{"formula": "BiSb3S3Te3", "case": "two-dimensional structure", "xc": "PBEsol", "remark": "doubtful", "E_vac − E_CBM [eV]": 4.65}
{"formula": "SnSiC2 (11-20)", "sg": "No. 160", "case": "8.3 Å film", "xc": "LDA", "E_vac − E_CBM [eV]": 4.98}
{"formula": "zinc blende aluminum phosphide (110)", "case": "5.8 Å film", "xc": "PBEsol", "E_vac − E_CBM [eV]": 5.23}
{"formula": "ZnPS3", "sg": "C2/m", "case": "sheet, 2 layers", "xc": "PBE+D3(BJ)", "E_vac − E_CBM [eV]": 3.82}
{"formula": "barium telluride (BaTe)", "case": "(110)-oriented slab, about 10 Å thick", "xc": "PBEsol", "E_vac − E_CBM [eV]": 2.58}
{"formula": "H4NF", "sg": "P63mc", "case": "(10-10) surface, 3.8 Å film", "xc": "r2SCAN+D3(BJ)", "E_vac − E_CBM [eV]": 0.54}
{"formula": "CuPt-type AlInP2 (11-20)", "case": "6.0 Å film", "xc": "HSE06@PBE", "E_vac − E_CBM [eV]": 4.66}
{"formula": "hexagonal cadmium telluride (11-20)", "sg": "No. 186", "case": "6.9 Å film", "xc": "revPBE+D3(BJ)", "E_vac − E_CBM [eV]": 3.21, "measured": "CdTe (cubic, F-43m): electron affinity = 4.28 eV"}
{"formula": "α-tin selenide", "sg": "No. 62", "case": "two-dimensional structure, 4 layers", "xc": "HSE06@PBE", "remark": "doubtful: the step to a band edge, which was taken from another method's bands, may not hold here", "E_vac − E_CBM [eV]": 3.44, "measured": "SnSe (orthorhombic (GeS-type, Pnma)): electron affinity = 4.03 eV ((100) face, photoemission plus optical absorption)"}
{"formula": "Zn5S2Se2Te (100)", "sg": "No. 44", "case": "8.0 Å film", "xc": "optB88-vdW", "E_vac − E_CBM [eV]": 3.93}
{"formula": "InGaTe2", "sg": "P63mc", "case": "sheet, 3 layers", "xc": "r2SCAN+D3(BJ)", "remark": "doubtful", "E_vac − E_CBM [eV]": 3.96}
{"formula": "ZnS", "case": "(10-10) film, about 13 Å thick, with Se for the outermost S", "xc": "PBE", "E_vac − E_CBM [eV]": 3.82}
{"formula": "zirconium germanate (ZrGeO4)", "sg": "No. 12", "case": "(100) face, 5.6 Å film", "xc": "r2SCAN", "E_vac − E_CBM [eV]": 2.56}
{"formula": "alpha-bismuth selenide", "case": "two-dimensional structure, 2 layers", "xc": "HSE06@PBE", "E_vac − E_CBM [eV]": 4.94}
{"formula": "GaIn2SbAs2 (11-20)", "sg": "No. 156", "case": "8.6 Å film", "xc": "PBEsol", "E_vac − E_CBM [eV]": 3.99}
{"formula": "BiAgPCl", "case": "two-dimensional structure, under +1% of biaxial strain in its plane", "xc": "WC", "remark": "doubtful", "E_vac − E_CBM [eV]": 3.96}
{"formula": "SnGeSe2", "sg": "Pmc21", "case": "sheet, 1 layer", "xc": "LDA", "remark": "doubtful", "E_vac − E_CBM [eV]": 4.02}
{"formula": "zinc blende boron antimonide (110)", "case": "9.2 Å film", "xc": "vdW-DF-cx", "E_vac − E_CBM [eV]": 4.65}
{"formula": "β-germanium nitride (0001)", "case": "6.2 Å film", "xc": "WC", "E_vac − E_CBM [eV]": 4.85}
{"formula": "Mo3WS8", "sg": "No. 8", "case": "two-dimensional structure, 1 layer", "xc": "HSE06", "E_vac − E_CBM [eV]": 3.90}
{"formula": "Pt2Sn2S7Se", "sg": "No. 8", "case": "two-dimensional structure, 2 layers", "xc": "optB88-vdW", "remark": "doubtful", "E_vac − E_CBM [eV]": 5.20}
{"formula": "diamond cubic silicon (111)", "case": "12.5 Å film, hydrogen-capped", "xc": "HSE06@PBE", "E_vac − E_CBM [eV]": 3.50}
{"formula": "Pt4SeS7", "case": "neutral platinum monovacancy (V(Pt)) (next to 6 S) in a sheet, 36-atom cell", "xc": "HSE06", "remark": "doubtful", "E_vac − E_CBM [eV]": 6.14}
{"formula": "ZnCuO2", "case": "(110)-oriented slab, about 8 Å thick ({110} on the underlying tetragonal axes), with Mg for the outermost Cu", "xc": "PBEsol", "E_vac − E_CBM [eV]": 3.97}